compound  symmetry  case  method  remark  result  expt.
MgMnO2  I-42d  -  r2SCAN+U  -  ΔH_f -2.44 eV/atom  -
SrTiTeO5  Pc  -  DFT-r2SCAN  -  density 5.32 g cm⁻³; energy above the lowest-energy combination of other phases 54 meV atom⁻¹; atomisation energy per atom 5.39 eV/atom  -
Ga2GeN4Sr  P21  -  DFT-r2SCAN  -  net magnetization 0.00 μ_B/atom  -
AgInO8Se2  C2/m  (001) facet  DFT-r2SCAN  may be polar  surface energy σ 0.86 J m⁻²  -
Fe8MoTa3  R3m  -  DFT-r2SCAN  -  density 11.26 g cm⁻³; atomisation energy per atom 5.61 eV/atom; DOS(E_F) 0.757 per eV per atom  -
ScTi4N5  R-3m  -  DFT-r2SCAN  -  ΔH_f -1.99 eV/atom  -
Cd2GaLiTe4  I-42m  -  r2SCAN+rVV10  -  net magnetization 0.00 μ_B/atom  -
Ga2GeTe4  Fd-3m  -  r2SCAN+rVV10  -  density 5.86 g cm⁻³; energy above the lowest-energy combination of other phases 218 meV atom⁻¹; atomisation energy per atom 2.95 eV/atom; DOS(E_F) 0.38 per eV per atom  -
Fe2O6Os  Pbcn  -  r2SCAN+U  -  V/N 10.4 Å³/atom  -
NbSr  P-3m1  -  DFT-r2SCAN  -  net magnetization 0.01 μ_B/atom  -
BaO3Zn2  Immm  NM calculation  DFT-r2SCAN  -  V/N 13.3 Å³/atom  -
AsFeSn  P21/m  -  r2SCAN+rVV10  -  ΔH_f -0.03 eV/atom  -
B4Fe2Mn  Immm  -  DFT-r2SCAN  -  ΔH_f -0.27 eV/atom  -
TaSb7Se13  R3m  no spin  r2SCAN+rVV10  -  density 5.05 g cm⁻³; atomisation energy per atom 3.27 eV/atom  -
Co3S4Zn  Pmn21  -  DFT-r2SCAN  -  V/N 18.5 Å³/atom  -
O6SiSn2  Pnnm  -  r2SCAN+rVV10  -  net magnetization 0.00 μ_B/atom  -
MgO4Ru  I41md  -  DFT-r2SCAN  -  ΔH_f -1.57 eV/atom  -
Al3Er2N5  Pmn21  -  DFT-r2SCAN  -  ΔH_f -1.76 eV/atom  -
Sn3VO5  P21/c  -  r2SCAN+U+rVV10  -  energy gain of the FM state over the most stable alternative spin configuration -19 meV per magnetic atom  -
CoS2  Pa-3  -  derived from a Pourbaix diagram (r2SCAN, with tabulated energies of ions and oxides)  -  worst-case Pourbaix instability ΔG_pbx normalised per cobalt atom (pH = 0, E = −0.2 to 0.2 V) 1.15 eV  -
SeSn  P-3m1  -  vdW-DF3-opt2  -  ΔH_f -0.34 eV/atom  SeSn (Pnma): formation enthalpy -91 kJ/mol, or -0.472 eV/atom
akimotoite (MgSiO3)  R-3  (10-10) surface  DFT-r2SCAN  -  surface energy σ 1.41 J m⁻²  -
As2Be2Mn2Te10Zn9  P42/nmc  (102) facet  r2SCAN+rVV10  may be polar  surface energy σ 0.60 J m⁻²  -
GaO3Ru  R32  -  DFT-r2SCAN  -  ΔH_f -1.47 eV/atom  -